First-principles data

DFT-PBEsol gives FePtNi2 in P2/m (+2.25% biaxial strain in the (010) plane, other dimensions held) a magnetic moment per atom of 1.2 μB/atom.
DFT-PBEsol predicts that CoAu2Cu in C2/m has a magnetic moment per atom of 0.4 μB/atom.
DFT-PBE gives kappa-phase Zr9Mo4Ni a magnetic moment per atom of 0.0 μB/atom.
DFT-PBE gives titanium aluminide (TiAl) in P-6m2 a magnetic moment per atom of 0.0 μB/atom.
DFT-PBE gives an atomically thin sheet of vanadium diselenide (VSe2) a magnetic moment per atom of 0.3 μB/atom.
DFT-r2SCAN predicts that Sr2TiVO6 in P4/mmm (+2.25% shear strain between [100] and [001]) has a magnetic moment per atom of 0.1 μB/atom.
PBE+U gives PdFe3F8 in P1 a magnetic moment per atom of 0.0 μB/atom.
r²SCAN+rVV10 predicts that hcp cobalt has a magnetic moment per atom of 1.7 μB/atom. As measured, it has a saturation moment per atom of 1.72 μB (single crystal, Magnetization curves down to 2.4 K).
DFT-PBEsol gives YCrO3 in Pnma (-1.5% biaxial strain in the (001) plane) (remark: not the ground state) a magnetic moment per atom of 0.6 μB/atom.
DFT (LDA) gives Ti3Mn3InSb in Amm2 (remark: doubtful) a magnetic moment per atom of 0.5 μB/atom.
DFT-r2SCAN gives CrMnO4 in Cmmm a magnetic moment per atom of 0.2 μB/atom. In experiments on Mn0.5Cr0.5O2 (alloy, orthorhombically distorted rutile, CaCl2 type, Pnnm), the saturation moment per atom is 0.107 μB.
DFT-PBE predicts that Cd3Pr in R-3m (+2% biaxial strain in the (0001) plane, other dimensions held) has a magnetic moment per atom of 0.0 μB/atom.
DFT-r2SCAN predicts that Sr2MnO4 in I4/mmm (+2% uniaxial strain along [110]) has a magnetic moment per atom of 0.0 μB/atom.
DFT-PBEsol predicts that Ba2MnNiO6 in P4/mmm (-0.5% uniaxial strain along [110]) has a magnetic moment per atom of 0.4 μB/atom.
LAK gives CuMnS2 in R-3m (on the lattice of CuMnSe2) a magnetic moment per atom of 1.0 μB/atom.
DFT-PBE gives LiNbO3-type nickel titanate (-2% biaxial strain in the (0001) plane) a magnetic moment per atom of 0.0 μB/atom. As measured, unstrained NiTiO3 (R-3) has a saturation moment per atom of 0.446 μB (in a saturating field, 1.5 K, pulsed-field magnetisation).
DFT (LDA) predicts that RhCo in P3m1 has a magnetic moment per atom of 1.0 μB/atom.
PBE+U predicts that Mg3LaMn4O12 in Im-3 has a magnetic moment per atom of 0.7 μB/atom.
WC predicts that bcc nickel has a magnetic moment per atom of 0.6 μB/atom. Measurements on Ni (bcc, Im-3m) find a saturation moment per atom of 0.52 μB (film under 3.5 nm thick on GaAs(001)).
DFT-PBE gives Ti2Fe12Ni9Si6 in Fm-3m a magnetic moment per atom of 0.8 μB/atom.
AM05 predicts that manganese phosphorus trisulfide (MnPS3) in C2/m has a magnetic moment per atom of 0.0 μB/atom.
DFT (LDA) predicts that cubic double perovskite barium iron molybdate has a magnetic moment per atom of 0.4 μB/atom. In experiments on Ba2FeMoO6 (Fm-3m), the saturation moment per atom is 0.3 μB (double perovskite, polycrystal, high-field value, low temperature, SQUID magnetometry).
revPBE gives HfCoSi in F-43m (-2.25% biaxial strain in the (110) plane) a magnetic moment per atom of 0.2 μB/atom.
vdW-DF-cx gives NiCl2 in P-3m1 a magnetic moment per atom of 0.7 μB/atom.
DFT-PBE gives an atomically thin sheet of VSnSe4 (-0.75% biaxial strain in its plane) a magnetic moment per atom of 0.1 μB/atom.
DFT-PBEsol predicts that Ti3MoRuCo in P4mm has a magnetic moment per atom of 0.0 μB/atom.
DFT-PBE gives Ruddlesden-Popper Sr3Fe2O6 in I4/mmm (-2.4% biaxial strain in the (110) plane) a magnetic moment per atom of 0.8 μB/atom.
PBE+U predicts that AgFeNbO4 in P4122 has a magnetic moment per atom of 0.0 μB/atom.
DFT-PBE gives Li2MnFeO4 in P2 (-1% biaxial strain in the (001) plane) a magnetic moment per atom of 0.0 μB/atom.
revPBE predicts that NiFe in Pm-3m (at 5 GPa) has a magnetic moment per atom of 1.7 μB/atom. When Fe0.5Ni0.5 (alloy, Fm-3m) at ambient pressure is measured, the saturation moment per atom is 1.65 μB (magnetisation).
rSCAN gives an atomically thin sheet of ScFeCl6 a magnetic moment per atom of 0.6 μB/atom.
vdW-DF-cx gives Fe2Co6NiSi3 in I4/mmm a magnetic moment per atom of 1.0 μB/atom.